Task: estimate the DFT (r2SCAN) result for ZrAsP (#129).
Answer: formation energy from the elements -1.00 eV/atom

Q: What does rev-vdW-DF2 give for tantalum trisulfide (#11)?
A: The magnetic moment is 0.00 Bohr magnetons per atom.

Q: What does r2SCAN+rVV10 give for BaCu2Te2 (I4/mmm)?
A: The volumetric mass density is 6.81 g/cm^3, the signed distance to the hull of all other phases (positive above) is 66 meV/atom and the cohesive energy per atom is 3.92 eV/atom.

Task: estimate the HSE06 trap levels in a multiphonon trap-assisted tunnelling and Tsu-Esaki device model result for a gate stack of 3.2 nm HfO₂ on 1.6 nm SiO₂ with isolated Zr dopants in the HfO₂.
Answer: log10(J_gate in A/cm2) -4.97

Q: What does VASP (PBEsol with hybrid band edges) give for BAs with 10^18.8 beryllium dopant atoms per cubic centimetre, synthesized at 900 °C with the anion share set to 1 (remark: in holes, at the solubility limit)?
A: The log10 of the doping limit in cm⁻³ is 19.22.

Q: What does HSE (33% exact exchange) defect energies in mass action give for CdTe, doped with 10^20.5 cm⁻³ Li, grown at 1000 °C with anion share 1?
A: The log₁₀ of the hole density in cm⁻³ is 19.24, the solid solubility as log10(atoms/cm³) is 21.22 and the dopant chemical potential relative to saturation is -0.118 eV.

Q: What does DFT (PBE) give for the CaLuPd₂ (331) surface (#225)?
A: The specific surface energy is 0.90 J m-2.

Task: estimate the hybrid DFT (HSE06) result for Rb₃MoO₄(OH) (#5).
Answer: calculated minimum direct band gap 4.66 eV

Q: What does DFT (PBE) give for La2ScMg (Fm-3m)?
A: The formation energy from the elements is 0.00 eV/atom.

Q: What does DFT (r2SCAN) give for Ca₂CuN₂ (#139) (remark: the magnetic order is undecided)?
A: The site magnetic moment (max.) is 0.27 Bohr magnetons, the saturation magnetization is 0.15 T, the magnitude of the spin polarization at the Fermi level is 80 % and the energy change from FM to the most stable non-FM ordering is 3 meV per magnetic atom.

Q: What does DFT (r2SCAN) give for Rb₂LiYF₆ (#225)?
A: The self-trapping energy for holes is 1.70 eV and the separation between the STH level and the top of the valence band is 4.77 eV.

Q: What does DFT (r2SCAN) give for the (100) surface of KPaO3 (Pm-3m)?
A: The specific surface energy is 1.02 J m-2.

Task: estimate the DFT (r2SCAN) result for Ba2LuCu3O6 (P4/mmm).
Answer: volumetric mass density 7.01 g/cm^3, signed distance to the hull of all other phases (positive above) 1 meV/atom and cohesive energy per atom 5.21 eV/atom

Q: What does DFT (r2SCAN) give for CuGaCl₄ (#16)?
A: The volume is 38.4 Å³ per atom.
Measurements on CuGaCl4 (P-42c) find a volume of 24.90 Å³/atom (288 K, diffraction).

Q: What does DFT (r2SCAN) give for TiCu2 (P6/mmm)?
A: The formation energy from the elements is 0.37 eV/atom.

Task: estimate the r2SCAN+rVV10 result for Tl₃SbO₃ (#14).
Answer: volume 21.7 Å³ per atom

Task: estimate the DFT (r2SCAN) result for YZr₃AlGe₃ (#25).
Answer: magnetic moment 0.00 Bohr magnetons per atom

Q: What does rev-vdW-DF2 give for zabuyelite (lithium carbonate) (#15)?
A: The magnetic moment is 0.00 Bohr magnetons per atom.

Task: estimate the DFT code (PBEsol) result for Al2O3: α-Al2O3 with 1 N added and 3 O removed, in charge state +1, structure 61c7df.
Answer: net change in energy since the start -0.24 eV

Q: What does r2SCAN+rVV10 give for Pb₅O₄I₂ (#12)?
A: The calculated energy gap is 2.03 eV.

Task: estimate the HSE (33% exact exchange) defect energies in mass action result for GaAs with 10^19.3 beryllium dopant atoms per cubic centimetre, synthesized at 750 °C with the anion share set to 0.6.
Answer: log₁₀ of the hole density in cm⁻³ 19.30, log10 of the number of compensating elementary charges per cm³ 14.97, solid solubility as log10(atoms/cm³) 19.86 and dopant chemical potential relative to saturation -0.241 eV

Q: What does HSE (33% exact exchange) with PBEsol spin-orbit shift give for GaAs doped to 10^19 cm⁻³ with zinc, grown at 850 °C in 10^−1 bar of hydrogen with the anion chemical potential a fraction 0.5 of the way from the anion-poor to the anion-rich limit, and subsequently annealed at 450 °C?
A: The thermal ionisation energy of the acceptor is 0.0236 eV.

Q: What does VASP (PBE, half hole) give for NC–Si(NH)–O–Si–H dimers at −1% strain?
A: The N 1s core-level shift is -0.64 eV and the 2p core-level shift (CLS) of the left silicon atom is 1.59 eV.

Task: estimate the r2SCAN+rVV10 result for the (010) surface of HfZr (Pmma).
Answer: specific surface energy 2.08 J m-2